Simulation summary

When AmOCl (P4/nmm) is measured, a = 4 Å and the density is 8.95 g/cm³ (X-ray diffraction). At the DFT-PBEsol level, americium oxychloride (AmOCl) [P4/nmm] shows an a-axis length of 3.946 Å, a lattice constant c of 6.682 Å, a mass density of 9.402 g cm⁻³, an average nearest-neighbour interatomic distance of 2.541 Å, a shortest O–neighbor distance in the first coordination shell of 2.296 Å and a maximum distance from O to its first-shell neighbors of 2.296 Å.

At the DFT-PBEsol level, Pb$_{4}$MnSe$_{4}$Te [I$\bar{4}$] shows an atomic volume of 29.0 Å³ per atom.

According to MS-B86bl, Nb3VAu2 [P1] (remark: doubtful: it includes the strain energy of another functional's geometry) has a relative energy E$_{rel}$ (reference: Amm2 ordering) of 9.003 meV atom⁻¹.

According to DFT-PBEsol, Ta$_{8}$Ru [I4/mmm] ((100) in-plane biaxial strain of +1.5%) has a computed electronic band gap of 0.00 eV.

Measurements on unstrained TiCr2 (P63/mmc) find a volume of 14.05 Å³/atom (diffraction). According to PET-OMAD-S (machine-learned potential), C15 TiCr$_{2}$ (uniaxial strain ∥ [111]: +1.2%) has an atomic volume of 13.0 Å³ per atom.

At the optB88-vdW level, UCr4C4 [I4/m] shows an average DOS within approximately ±0.2 eV of the Fermi level of 1.021 states/eV per atom.

At the r2SCAN+D3(BJ) level, alpha-tin monoxide [P4/nmm] (+1.2% shear deformation between [001] and [110]) shows an E(ε) − E(0) of 0.240 meV atom⁻¹ and a shear stress τ of 0.372 GPa.

When C2N2S2Se (Pnma) at ambient pressure is measured, the volume is 20.39 Å³/atom (diffraction). At the r2SCAN+D3(BJ) level, C2N2S2Se [Pnma] (at 1.5 GPa) shows an atomic volume of 17.6 Å³ per atom.

At the r2SCAN+D3(BJ) level, C$_{6}$H$_{12}$ [P2$_{1}$/c] (2 GPa) shows a computed minimum direct band gap of 7.555 eV.

At the DFT-HSE06 level, ordered Mg$_{0.5}$Hg$_{0.5}$Se [I$\bar{4}$2d] shows a computed minimum direct band gap of 1.640 eV.

According to DFT-r2SCAN, silver dimolybdate (Ag$_{2}$Mo$_{2}$O$_{7}$) [P$\bar{1}$] ((100) in-plane biaxial strain of +2%, no out-of-plane cell relaxation) (remark: doubtful) has a m$_{h}$* (harmonic average over directions) of 2.216 m_0.

According to DFT-HSE06, Pb$_{2}$SnZn$_{2}$Te$_{5}$ [R3m] has a computed electronic band gap of 0.00 eV.

At the PET-OMat-S (machine-learned potential) level, Sc$_{4}$PtAu$_{2}$Ga [R$\bar{3}$m] (constrained to the Sc$_{4}$PtCu$_{2}$Ga lattice) shows a K$_{0}$ of 141 GPa.

According to SCAN, antiperovskite FeCo$_{3}$N (under uniaxial strain of +2.4% in the [110] direction, other dimensions fixed) has a net magnetic moment μ of 1.60 μB/atom.

At the DFT-HSE06 level, Sc$_{2}$TaNbO$_{8}$ [Pnc2] (16 GPa) shows a computed electronic band gap of 4.60 eV.

Experiment gives unstrained CuAlO2 (delafossite 3R, R-3m) a hole mass of 0.6 m_e (single crystal, in the basal plane, 300 K, ARPES). At the LAK level, 3R-copper aluminum oxide (uniaxial strain ∥ [0001]: -2%) (remark: doubtful) shows a m$_{h}$* (harmonic average over directions) of 3.479 m_0.

When MoIr (Pmma) is measured, the volume is 14.64 Å³/atom (diffraction). At the DFT-r2SCAN level, MoIr [Pm$\bar{3}$m] shows an atomic volume of 15.3 Å³ per atom.

According to DFT-PBEsol, ZrNbPd12Sb2 [I4/mmm] (+1.6% uniaxial strain along [100], other dimensions held) has a computed electronic band gap of 0.00 eV.

In experiments on AgInTe2 (chalcopyrite, I-42d), the band gap is 0.97 eV (300 K). At the DFT-HSE06 level, AgInTe2 [Amm2] shows a computed electronic band gap of 0.00 eV.

At the DFT-r2SCAN level, CuCo$_{3}$Au$_{3}$In$_{3}$ [P3m1] (remark: doubtful: it includes the strain energy of another functional's geometry) shows a formation energy per atom of 0.09 eV atom⁻¹.

According to GFN1-xTB (tight binding), CuAgZnBr$_{4}$ [P1] (P1 configuration, 67% heteroatomic pairs) has an atomic volume of 29.2 Å³ per atom.

According to MS0, Ag$_{5}$Cu$_{3}$ [I4mm] (uniaxial strain ∥ [100]: -1%) has an average DOS within approximately ±0.2 eV of the Fermi level of 0.252 states/eV per atom.

According to DFT-HSE06, Tl$_{2}$Rb$_{2}$TeSe [C2/c] (constrained to the Cs$_{2}$Rb$_{2}$TeSe lattice) has a computed electronic band gap of 1.35 eV.

According to DFT-r2SCAN, uranium trioxide (UO$_{3}$) [P2$_{1}$2$_{1}$2$_{1}$] (+3.6% shear deformation between [100] and [010]) has a low-frequency dielectric constant of 24.2.

According to DFT-PBEsol, Na$_{2}$YScTe$_{4}$ [P2/m] (remark: without LO-TO splitting) has a highest phonon wavenumber at q = 0 (without LO–TO splitting) of 224 cm⁻¹.

According to DFT-r2SCAN, Ta$_{2}$W$_{3}$Mo$_{2}$ [R$\bar{3}$m] ((0001) in-plane biaxial strain of -2%) has an a-axis length of 4.416 Å, a lattice constant c of 19.94 Å, a mass density of 16.34 g cm⁻³, an average nearest-neighbour interatomic distance of 2.705 Å, a shortest Ta–neighbor distance in the first coordination shell of 2.707 Å and a maximum distance from Ta to its first-shell neighbors of 3.177 Å.

At the r2SCAN+D3(BJ) level, Cu$_{6}$SnO$_{8}$ [Fm$\bar{3}$m] shows a computed electronic band gap of 0.00 eV.

At the DFT-HSE06 level, Al$_{5}$N$_{3}$PAs [Imm2] ((010) in-plane biaxial strain of +1%, no out-of-plane cell relaxation) shows a computed electronic band gap of 0.39 eV.

According to HISS, GeTi$_{2}$C$_{2}$Sn [I$\bar{4}$m2] (remark: doubtful) has a computed minimum direct band gap of 0.626 eV.

According to DFT-PBEsol, ZrMo$_{2}$Si$_{3}$C$_{6}$ [P3m1] has an average DOS within approximately ±0.4 eV of the Fermi level of 0.320 states/eV per atom.

At the TM level, Ti$_{3}$MoRu$_{3}$Co [P4mm] shows a net magnetic moment μ of 0.23 μB/atom.

According to DFT-HSE06, CrCdO$_{6}$I [P$\bar{3}$1m] (remark: doubtful) has a net magnetic moment μ of 0.11 μB/atom.